Within PBEsol0, a neutral O vacancy (V_O) (next to 1 Hf and 2 Zr) in Zr2TiHfO8 (space group C222) (36-atom cell) is found to have a computed largest E_g near the Fermi energy of 3.362 eV and a computed highest occupied to lowest unoccupied eigenvalue gap of 1.882 eV.

H substituting for O (site 4 of 5) in SiO2 (space group C2) (1 in 16) was studied in HSE03, where its computed largest E_g near the Fermi energy equals 4.117 eV, its computed highest occupied to lowest unoccupied eigenvalue gap equals 1.678 eV, its net spin magnetisation per cell equals 1 Bohr magnetons and its highest spin magnetic moment among all atomic sites equals 0.208 Bohr magnetons. As measured, undoped SiO2 (quartz, P3121) has a band gap of 9.0 eV (approximate).

Within r²SCAN, a substitutional Sb impurity at the Sn site (Sb_Sn) (site 2 of 2) in SnC (space group P63mc) (1 in 16) is found to have a computed largest E_g near the Fermi energy of 0.966 eV and a computed highest occupied to lowest unoccupied eigenvalue gap of 0.000 eV.

SnBa2O4 (space group Pbam) was studied in optB88-vdW, where its computed largest E_g near the Fermi energy equals 2.030 eV and its computed highest occupied to lowest unoccupied eigenvalue gap equals 2.030 eV.

A substitutional Zn impurity at the Ga site (Zn_Ga) (site 1 of 2) in AlGaInP3 (space group P3m1) (1 in 6) was studied in PBEsol, where its computed largest E_g near the Fermi energy equals 1.095 eV and its computed highest occupied to lowest unoccupied eigenvalue gap equals 0.000 eV.

Within B3LYP, orthorhombic Ag2Se (remark: doubtful) is found to have a computed largest E_g near the Fermi energy of 0.428 eV and a computed highest occupied to lowest unoccupied eigenvalue gap of 0.428 eV. As measured, it has a band gap of 0.2 eV (polycrystal).

A neutral Al vacancy (V_Al) (site 1 of 4) in Al6ZnSiN8 (space group Pm) (32-atom cell) was studied in r²SCAN, where its computed largest E_g near the Fermi energy equals 2.813 eV and its computed highest occupied to lowest unoccupied eigenvalue gap equals 0.573 eV.

ZrSiO4 (space group C2) was studied in MS2, where its computed largest E_g near the Fermi energy equals 4.275 eV and its computed highest occupied to lowest unoccupied eigenvalue gap equals 4.275 eV. Experiment gives ZrSiO4 (body-centred tetragonal, I41/amd) a band gap of 6.5 eV (approximate).

A neutral W antisite on the Se site (W_Se) (site 2 of 2) in W3S4Se2 (space group Cm) (27-atom cell) was studied in r²SCAN0 (remark: doubtful), where its computed largest E_g near the Fermi energy equals 2.080 eV.

NaCdSb (space group Pnma) was studied in r²SCAN, where its computed largest E_g near the Fermi energy equals 0.429 eV and its computed highest occupied to lowest unoccupied eigenvalue gap equals 0.429 eV.

Al3SbP2 (space group Cc) was studied in r²SCAN, where its computed largest E_g near the Fermi energy equals 1.486 eV and its computed highest occupied to lowest unoccupied eigenvalue gap equals 1.486 eV.

Within HSE06, Al2HgS4 (space group I41/amd) is found to have a computed largest E_g near the Fermi energy of 2.305 eV and a computed highest occupied to lowest unoccupied eigenvalue gap of 2.305 eV.

Within TPSS, a neutral Sb antisite on the Al site (Sb_Al) in Al4Sb3As (space group P-43m) (32-atom cell) is found to have a computed largest E_g near the Fermi energy of 0.342 eV and a computed highest occupied to lowest unoccupied eigenvalue gap of 0.342 eV.

t-ZrO2 was studied in B3LYP, where its computed largest E_g near the Fermi energy equals 6.023 eV and its computed highest occupied to lowest unoccupied eigenvalue gap equals 6.023 eV. In the lab, it shows a band gap of 5.8 eV (tetragonal).

Within HSE06+D3(BJ), antifluorite Li2Se is found to have a computed largest E_g near the Fermi energy of 3.888 eV and a computed highest occupied to lowest unoccupied eigenvalue gap of 3.888 eV.

C substituting for N in BN (space group Fmm2) (1 in 12) was studied in LDA (remark: doubtful: the moment doesn't fit the electron count, so bands are partly filled on this k-mesh), where its computed largest E_g near the Fermi energy equals 1.888 eV and its computed highest occupied to lowest unoccupied eigenvalue gap equals 0.000 eV. As measured, undoped BN (phase not stated) has a band gap of 6.4 eV (300 K, indirect).

A substitutional Al impurity at the Mn site (Al_Mn) in MnRb2F4 (space group Fmmm) (1 in 4) was studied in PBEsol (remark: doubtful: the moment doesn't fit the electron count, so bands are partly filled on this k-mesh), where its computed largest E_g near the Fermi energy equals 1.495 eV and its computed highest occupied to lowest unoccupied eigenvalue gap equals 0.000 eV.

A substitutional Si impurity at the Ge site (Si_Ge) (site 2 of 2) in ZrHfGe2O8 (space group I-4) (1 in 4) was studied in HSE06@PBE, where its computed largest E_g near the Fermi energy equals 5.999 eV and its computed highest occupied to lowest unoccupied eigenvalue gap equals 5.999 eV.

Within PBE+D3(BJ), Ge3Si3N8 (space group Cc) is found to have a computed largest E_g near the Fermi energy of 3.214 eV and a computed highest occupied to lowest unoccupied eigenvalue gap of 3.214 eV.

Al3PAs2 (space group Imm2) was studied in RPBE+D3, where its computed largest E_g near the Fermi energy equals 1.467 eV and its computed highest occupied to lowest unoccupied eigenvalue gap equals 1.467 eV.

A neutral N vacancy (V_N) (site 5 of 8) in ScB7N8 (space group Cm) (48-atom cell) was studied in rev-vdW-DF2 (remark: doubtful), where its computed largest E_g near the Fermi energy equals 0.515 eV.

A substitutional Al impurity at the Zn site (Al_Zn) (site 4 of 5) in Zn5CdS6 (space group R3m) (20% Al) was studied in PBEsol, where its computed largest E_g near the Fermi energy equals 1.488 eV and its computed highest occupied to lowest unoccupied eigenvalue gap equals 0.000 eV.

LaYO3 (space group R32) was studied in HSE06, where its computed largest E_g near the Fermi energy equals 5.379 eV and its computed highest occupied to lowest unoccupied eigenvalue gap equals 5.379 eV.

Within PBEsol, Ge substituting for As in Al2PAs (space group R3m) (1 in 7) is found to have a computed largest E_g near the Fermi energy of 0.994 eV and a computed highest occupied to lowest unoccupied eigenvalue gap of 0.000 eV.